SnHf4S3Se7 in P3m1; rVV10; Voigt–Reuss–Hill shear modulus: 22.24 GPa; VRH Young's modulus: 55.41 GPa; C11: 115.6 GPa; C12: 25.94 GPa
AlGaPdRu in F-43m, Ni_Al, dopant: Ni, 12.5%; DFT-HSE06; density of states N(E) averaged over approximately E_F ± 0.4 eV: 0.248 states/eV per atom
MoZrSeTe3 in P3m1, I_Te (site 3 of 3), 1 out of 12; OFR2; density of states N(E) averaged over approximately E_F ± 0.4 eV: 0.399 states/eV per atom
Pt2HfS3Se3 in P3m1, Sb_Se (site 2 of 3), 1 out of 12; r2SCAN+rVV10; ΔE_sub: 2.58 eV
Mg2C3 in Pnnm, Fe_Mg, 1 out of 16; PBEsol+SOC (remark: doubtful); calculated max. energy gap near E_F: 0.378 eV
TiAl2 in I4/mmm, Pb substituting for Al, 1 in 18; DFT-r2SCAN; density of states N(E) averaged over approximately E_F ± 0.4 eV: 0.546 states/eV per atom
NbTa2Se6H3 in Cm; HSE06+D3; average volume per atom: 16.8 Å3/atom
BeCdSn2As4 in I-4, (100) surface, 14.5 Å film; r2SCAN+rVV10; EA: 3.90 eV
Co2La2Ge2N(010) slab in C2/m, 9.8 Å thick film; DFT-HSE06 (remark: doubtful: it includes the strain energy of another functional's geometry); γ_surf: 1.40 J/m²
Sn4RuP4 in P1; MS-PBEl; electron band mass: 0.27 mₑ
ordered AgBS0.5Se1.5(100) slab in C2, 4.5 Å thick film; PET-MAD-S 1.6 (machine-learned potential); γ_surf: 0.58 J/m²
NaO2Br in P21/c, V_Br^{0}, 32 atoms/cell; r2SCAN+rVV10 (remark: doubtful); calculated max. energy gap near E_F: 0.343 eV
Co3Hf2Ge, (10-10) film, thickness: approx. 9 Å, indexing: ordered cell, substitution: Mn for outermost Co; HISS; net magnetization: 0.84 Bohr magnetons per atom
Sn4Fe(101) slab in P4/mcc, 8.5 Å thick film; DFT-HSE06; density of states N(E) averaged over approximately E_F ± 0.2 eV: 0.251 states/eV per atom; spin polarisation near the Fermi level: 15.46 %; maximum local spin moment: 2.690 Bohr magnetons
Ni6BSi2 in P31m; r2SCAN+SOC; density of states N(E) averaged over approximately E_F ± 0.4 eV: 0.463 states/eV per atom
NbTa2ZrN4(110) slab in P4mm, 4.4 Å thick film; r2SCAN+D3(BJ)-ATM+SOC; density of states N(E) averaged over approximately E_F ± 0.2 eV: 0.500 states/eV per atom
SrPtAl2Si in I4mm, (100) surface, 8.4 Å film; DFT-r2SCAN; density of states N(E) averaged over approximately E_F ± 0.2 eV: 0.294 states/eV per atom
cubic Hf3N4 in I-43d, Pd substituting for Hf, 8.33% Pd; DFT-HSE06 (remark: doubtful: the cell isn't fully relaxed); calculated max. energy gap near E_F: 0.555 eV; calculated ε(lowest unoccupied) − ε(highest occupied): 0.000 eV [measured: undoped Hf3N4 (I-43d): band gap = 1.8 eV (at an unstated temperature, by x-ray absorption and emission)]
AgAu2Pd9 in P4/mmm, Co_Au, 1 out of 4; DFT-PBEsol; a: 3.905 Å; lattice constant c: 11.70 Å; average distance from the dopant site to its 12 nearest neighbors: 2.717 Å; ΔV/V (per-atom volumes): -1.441 %
GaPd2Sc2(100) slab in Immm, 4.3 Å thick film; AM05; vacuum work function: 3.76 eV
Ag6YMg5(001) slab in P2/m, 7.1 Å thick film; optB88-vdW (remark: doubtful); density of states N(E) averaged over approximately E_F ± 0.2 eV: 0.576 states/eV per atom
RhCo3 in P63/mmc, Ir substituting for Co, 1 in 18; DFT-r2SCAN; density of states N(E) averaged over approximately E_F ± 0.4 eV: 0.838 states/eV per atom; spin polarisation near the Fermi level: -50.13 %; total spin moment per cell: 36.88 Bohr magnetons; maximum local spin moment: 1.966 Bohr magnetons
AgNiCo2 in P4/mmm, Zn_Ni, 1 out of 8; DFT-r2SCAN; a: 3.602 Å; lattice constant c: 3.883 Å; average distance from the dopant site to its 12 nearest neighbors: 2.639 Å; ΔV/V (per-atom volumes): 0.700 %
BeGeN2 in Pna21; DFT-HSE06; calculated bandgap: 5.09 eV [measured: BeGeN2 (Pmc21): band gap = 4.9 eV (powder, diffuse reflectance)]
Ga2Se3 in I41md, Cl_Se (3-fold site), 1 out of 24; DFT-HSE06 (remark: doubtful: it includes the strain energy of another functional's geometry); ΔE_sub: 1.61 eV
ordered Zr0.8Ti0.2N in R-3m; DFT-r2SCAN; formation energy: -1.96 eV/atom
AlGaBaTe4(100) slab in P4/nbm, 16.8 Å thick film; DFT-r2SCAN; E_vac − E_VBM: 5.67 eV
ScZrN2 in P4/mmm, W substituting for Sc, 25% W; optB86b-vdW; density of states N(E) averaged over approximately E_F ± 0.4 eV: 0.307 states/eV per atom
Ga4In2AsSb5 in P3m1, Se_Sb (site 3 of 5), 1 out of 15; PET-OMat-S (machine-learned potential); ΔE_sub: -0.78 eV
PdIrMg4Ge2 in P-6m2, V_Mg^{0} (next to 3 Ge, 1 Ir, 4 Mg and 3 Pd), 32-atom supercell, elemental reference states; DFT-PBEsol; energy of formation: 0.70 eV
Ti2Se3 in R-3c, (10-11) surface, 7.8 Å film; DFT-r2SCAN; EA: 4.63 eV
Pb4MgS2Se3(11-20) slab in R3m, 8.3 Å thick film; r2SCAN+rVV10 (remark: doubtful: the cells may differ in a second way, such as a distortion that only some of them made, so their differences needn't come from the stated change); E_vac − E_VBM: 4.99 eV